Calculated properties

| Compound | Space group | Case | Functional | Remark | Result | observed |
|---|---|---|---|---|---|---|
| ordered Zn0.5Hg0.5S0.5Te0.5 | No. 156 | - | Stillinger-Weber (force field) | - | c44 21.65 GPa; Poisson's ratio ν_H in the Hill approximation 0.336; longitudinal sound speed in the polycrystalline material 3.814 km s⁻¹; polycrystalline transverse sound velocity 1.895 km s⁻¹; Debye temperature from elastic constants 212.0 K | - |
| Pt3NiO4 | R-3 | - | PBE+U | - | largest local spin magnetic moment μ_spin 1.760 μ_B | - |
| wurtzite Si0.5Ge0.5 | - | (10-10)-plane biaxial strain: +0.8% | DFT-PBEsol | without LO-TO splitting | highest-frequency Γ mode without LO–TO splitting 404 cm-1 | Si0.5Ge0.5 (diamond-type random alloy, Fd-3m): highest zone-centre phonon = 490 cm⁻¹ (film, 300 K, Raman scattering) |
| Cd3ZnS4 | P3m1 | +1.2% biaxial strain in the (0001) plane | DFT-PBE | - | V/N 25.1 Å3/atom | - |
| CoMn2Pd | No. 123 | +1% [001] uniaxial strain | DFT-PBEsol | doubtful | density of states within about 0.2 eV of the Fermi energy 0.568 states/eV per atom | - |
| O2RuSSr | No. 123 | - | DFT-PBEsol | - | V/N 15.0 Å3/atom | - |
| FeNi2Sn7 | No. 42 | - | DFT-PBE | - | total magnetic moment per atom 0.10 μ_B/atom | - |
| rock-salt SSn | No. 225 | - | DFT (LDA) | - | V/N 23.1 Å3/atom | volume = 24.39 Å³/atom (diffraction) |
| NTiW | No. 156 | +3% [0001] uniaxial strain | DFT-PBE | - | average lateral strain -0.906 % | - |
| FeSi2Tb2 | No. 12 | - | DFT-PBE | - | formation energy from the elements -0.69 eV/atom | - |
| Mn | No. 229 | - | DFT-PBEsol | - | density of states within about 0.2 eV of the Fermi energy 2.095 states/eV per atom; ⟨v_F⟩ 3.227 10⁵ m/s; modulus of rigidity (Hill average) 65.23 GPa; Hill-averaged Young's modulus 182.8 GPa; c11 336.2 GPa; c12 294.3 GPa | Mn (I-43m): Young's modulus = 191 GPa (293 K, annealed); Mn (α, I-43m): shear modulus = 79.5 GPa |
| CoGeTi | No. 189 | - | DFT (LDA) | doubtful: it includes the strain energy of another functional's geometry | formation energy from the elements -0.70 eV/atom | - |
| ordered GaP0.5As0.5 | No. 31 | +2.4% [010] uniaxial strain | HSE06@PBE | - | calculated E_g 1.79 eV | unstrained GaP0.5As0.5 (alloy, F-43m): band gap = 2.05 eV |
| rock-salt SbSn | - | (001)-plane biaxial strain: +0.8% | PBE+D3(BJ) | without LO-TO splitting | highest-frequency Γ mode without LO–TO splitting 88 cm-1 | - |
| C4Hf6N3Zr | No. 160 | - | PET-OMat-S (machine-learned potential) | - | min. optical phonon freq. at Γ (imag. as negative) 59.45 cm-1 | - |
| AuBiH4 | No. 65 | - | PBE+D3(BJ) | - | density of states within about 0.2 eV of the Fermi energy 0.218 states/eV per atom | - |
| As2BaPd2 | No. 139 | C2/m symmetry prior to optimization | DFT-PBEsol | - | V/N 20.4 Å3/atom | - |
| GeNiRuSi | No. 31 | -2% [100] uniaxial strain | MACE-MPA-0 (machine-learned potential) | - | V/N 13.7 Å3/atom | - |
| Ge2SSnTe2 | No. 8 | +2% [010] uniaxial strain | mBJ | - | calculated E_g^dir 0.856 eV | - |
| rock-salt ClCs | No. 225 | +1% [111] uniaxial strain | HSE06@PBE | - | calculated E_g^dir 6.340 eV | unstrained ClCs (Pm-3m): band gap = 8.3 eV |
| PdSe2 | Pbca | - | rev-vdW-DF2 | - | volumetric mass density 7.273 g/cm3; average nearest-neighbor distance ⟨d_NN⟩ 2.509 Å; cell parameter a 6.201 Å; lattice constant b 6.222 Å; lattice constant c 6.257 Å; ⟨d⟩ from the Se site to its 3 NNs 2.554 Å | density = 6.77 g/cm³ (distorted pyrite-type orthorhombic), a = 5.741, b = 5.866, c = 7.691 Å (powder, on the paper's own axes) |
| AlBiO3 | No. 167 | - | DFT-PBE | - | electron band mass 0.47 m_0 | - |
| periclase (MgO) | - | 4.5 GPa | PBE0@PBE | - | calculated E_g 7.59 eV | MgO (NaCl type, Fm-3m) at ambient pressure: band gap = 8.0 eV |
| Al2B2N3Sb | P3m1 | at 5 GPa | DFT-PBEsol | - | calculated E_g 0.00 eV | - |
| CsF6K2Mn | No. 139 | - | PBE+U | - | cell parameter a 6.577 Å; lattice constant c 9.773 Å | - |
| AlO7ScSi2 | No. 5 | (100)-plane biaxial strain: +1.5% | DFT-PBE | - | V/N 10.9 Å3/atom | - |
| CoO | No. 119 | shear strain of +3.6% between the [110] and [001] directions | PBEsol+U | - | largest local spin magnetic moment μ_spin 2.547 μ_B | unstrained CoO (rock salt, Fm-3m): ordered moment = 3.8 μB (for Co) |
| C | - | atomically thin sheet, biaxial strain ε_∥ = -0.5% | TPSS | - | total energy per atom referenced to zero strain 2.051 meV atom⁻¹; mean normal membrane stress (tension positive) -2.128 N/m | - |
| Al2CoNi | No. 25 | - | AM05 | - | density of states within about 0.2 eV of the Fermi energy 0.637 states/eV per atom; ⟨v_F⟩ 3.026 10⁵ m/s | - |
| O8SnTa2Ti | No. 121 | - | HSEsol | - | calculated E_g 1.32 eV | - |
| Ga3PAsSb | P3m1 | - | PET-OMat-S (machine-learned potential) | - | incompressibility 55 GPa | - |
| Mg5O6Zn | No. 146 | - | SevenNet-l3i5 (machine-learned potential) | - | V/N 12.3 Å3/atom | - |